boron phosphide (#194) by rVV10 → bulk modulus 69 GPa [experimental value: BP (F-43m): bulk modulus = 173 GPa]
AgNaH2O2 (#18), +3% strain applied along the [100] axis by mBJ → theoretical band gap 2.48 eV
Ru4GeSi3 (R3), +2.4% uniaxial strain along [0001], other dimensions held by PET-OMat-S (machine-learned potential) → strain energy 7.623 meV atom⁻¹, σ (uniaxial, tension positive) 7.298 GPa
Co2OF2 (#12) by r2SCAN → maximum atom-resolved spin moment 2.610 Bohr magnetons
AlGa2NP2 (#44) by r²SCAN+rVV10 → theoretical Eg^dir 0.729 eV
Ni3CoGe8 (#123) by SevenNet-l3i5 (machine-learned potential) → mean atomic volume 15.2 Å³ per atom
AgPO3 (Fd-3m) by PBE (remark: without LO-TO splitting) → highest phonon wavenumber at q = 0 (without LO–TO splitting) 775 1/cm
PtIrSi2 (#11), +1.5% isotropic strain within the (100) plane by RPBE → DOS within ~0.2 eV of EF 0.138 states/eV per atom
Pb4C3Ge (#115), at a pressure of 6 GPa by PBE → mean atomic volume 20.8 Å³ per atom
cubic cadmium sulphide (#216) by HSE06@PBE → theoretical band gap 1.91 eV [experimental value: band gap = 2.42 eV (sphalerite, 298 K)]
Ti2MnAgF11 (#12) by PBE+U → unit-cell edge length a 9.211 Å, b lattice parameter 6.818 Å, lattice parameter c 7.531 Å, conventional unit cell angle β 116.0 degrees
IrPdSi2 (#11) by PBE → Ir-site bond length averaged over the 6 nearest neighbours 2.460 Å
antipolar orthorhombic hafnia by HSE06@PBE → theoretical band gap 5.85 eV [experimental value: HfO2 (monoclinic, P21/c): band gap = 5.7 eV]
Al3Ga3As5Sb (#8), +2% isotropic strain within the (001) plane by HSE06@PBE → theoretical Eg^dir 1.087 eV
HgBrI (P-4m2) by LDA → theoretical Eg^dir 0.660 eV [experimental value: HgBrI (alloy, Cmc21): band gap = 2.7 eV (approximate absorption edge from UV-vis diffuse reflectance)]
Zr3VSSe7 (#156), fixed HfZr3SSe7 cell by PBE+D3(BJ) → DOS within ~0.4 eV of EF 0.341 states/eV per atom, spin polarization near the Fermi level 55.98 %, maximum atom-resolved spin moment 1.310 Bohr magnetons
Ni3Pt2Fe5 (#10), at a pressure of 12 GPa by PBE → total magnetic moment per atom 1.55 Bohr magnetons per atom
In4Se3S, sheet, +2.4% biaxial strain in its plane by SCAN (remark: doubtful) → CBM depth below vacuum 4.65 eV
GeBiSbS4, 2D sheet, biaxially strained in plane by +2% by PBEsol (remark: doubtful) → ionization potential (IP) 5.86 eV
WSeO6 (#123), at a pressure of 3 GPa by PBEsol → unit-cell edge length a 5.146 Å, lattice parameter c 3.709 Å, calculated density 6.067 g cm⁻³, nearest-neighbor distance averaged over all atoms 1.791 Å, Se-site bond length averaged over the 6 nearest neighbours 1.787 Å
CuSi4 (Ccce) by LDA → theoretical band gap 0.00 eV
YScLa2O6 (P-3m1) by SevenNet-0 (machine-learned potential) → G_VRH 18.82 GPa, polycrystalline Young's modulus (Hill) 53.34 GPa, elastic stiffness constant C11 156.7 GPa, elastic stiffness constant C12 132.0 GPa, elastic stiffness constant C13 62.74 GPa, elastic stiffness constant C33 149.2 GPa
sodium cobalt oxide (#59) by PBE → mean atomic volume 10.7 Å³ per atom
Bi2MnTe4, 2D sheet by SCAN → CBM depth below vacuum 4.05 eV
CSi3 (#156) by PBEsol → lowest Γ-point phonon frequency excluding acoustic modes (imaginary reported as negative) 130.7 1/cm
Cu2Al3Co (#99), at a pressure of 1.5 GPa by PBEsol → DOS within ~0.2 eV of EF 0.490 states/eV per atom
w-boron arsenide, +2.4% (0001) biaxial strain, out-of-plane dimension fixed by HSE06@PBE → theoretical band gap 1.68 eV [experimental value: unstrained BAs (cubic, F-43m): band gap = 1.81 eV]
Sc2O3 (Ia-3), on the lattice of In2O3 by LDA → effective mass of electrons 1.28 m₀
Re6ScGe6 (#191) by MACE-MPA-0 (machine-learned potential) → mean atomic volume 16.0 Å³ per atom
VCuSSe (#25) by LAK → DOS within ~0.2 eV of EF 0.174 states/eV per atom, avg. Fermi velocity vF 2.987 10⁵ m/s, spin polarization near the Fermi level 100 %, maximum atom-resolved spin moment 1.995 Bohr magnetons
PtMoS4 (#187) by PBE+D3(BJ) → ΔHf -0.39 eV/atom
Hf4GaAlC2 (P-6m2), on the lattice of Ti4GaAlC2 by PBEsol → DOS within ~0.2 eV of EF 0.374 states/eV per atom